Calculated properties

Formula & Symmetry & System & Functional & Remark & Result & measured \\
\hline
monoclinic Ni$_{2}$GeSi & P2$_{1}$, no. 4 & - & r2SCAN & - & mean density of states in a window of roughly ±0.2 eV centred on E$_{F}$ 0.336 states/eV per atom & - \\
cubic Li$_{3}$InF$_{6}$ & Fm$\bar{3}$m, no. 225 & - & r2SCAN & - & density 3.305 g/cc; mean nearest-neighbour distance 2.114 angstrom; a 7.946 angstrom; mean radius of the first coordination shell around the lithium site 2.633 angstrom & - \\
tetragonal VCoB$_{2}$ & I$\bar{4}$m2, no. 119 & - & PBEsol & - & a 2.956 angstrom; c-axis lattice parameter 15.07 angstrom; density 6.633 g/cc; mean nearest-neighbour distance 1.958 angstrom; d$_{min}$(Co–first shell) 2.040 angstrom; distance from Co to its farthest first-shell neighbor 2.136 angstrom & - \\
tetragonal Tl$_{2}$TaNbO$_{6}$ & P4/mmm, no. 123 & +1% strain applied along the [110] axis & PBEsol & doubtful: the gap is so narrow that the bands may be crossed or inverted & theoretical band gap 0.03 eV & - \\
cubic NiIn$_{2}$S$_{4}$ (nickel thioindate) & Fd$\bar{3}$m, no. 227 & -0.75% strain applied along the [111] axis & PBEsol & - & net magnetization 0.18 Bohr magnetons per atom & - \\
orthorhombic Zr$_{3}$TiN$_{2}$ & Imma, no. 74 & ordered, space group Ima2 & PBE & - & average volume per atom 15.2 Å3/atom & - \\
trigonal In$_{2}$PAs & P3m1, no. 156 & - & r2SCAN & without LO-TO splitting & top zone-centre optical mode 328 cm⁻¹ & - \\
KLuS2 & R-3m & at 2 GPa & PBE & - & average volume per atom 24.2 Å3/atom & KLuS2 (R-3m) at ambient pressure: volume = 24.61 Å³/atom (301 K, diffraction) \\
orthorhombic Cs$_{2}$NiAsI & Ima2, no. 46 & - & LDA & - & mean density of states in a window of roughly ±0.2 eV centred on E$_{F}$ 0.643 states/eV per atom & - \\
rhombohedral Rb$_{2}$VTe$_{3}$O$_{12}$ & R$\bar{3}$m, no. 166 & - & r2SCAN & - & net magnetization 0.06 Bohr magnetons per atom & - \\
trigonal Li$_{3}$Mg$_{5}$ & P3m1, no. 156 & - & PET-OMat-S (machine-learned potential) & without LO-TO splitting & top zone-centre optical mode 321 cm⁻¹ & - \\
monoclinic In$_{2}$AlBN$_{4}$ & Cm, no. 8 & - & PBEsol & doubtful & harmonic average of the effective mass of holes over crystal directions 1.428 mₑ & - \\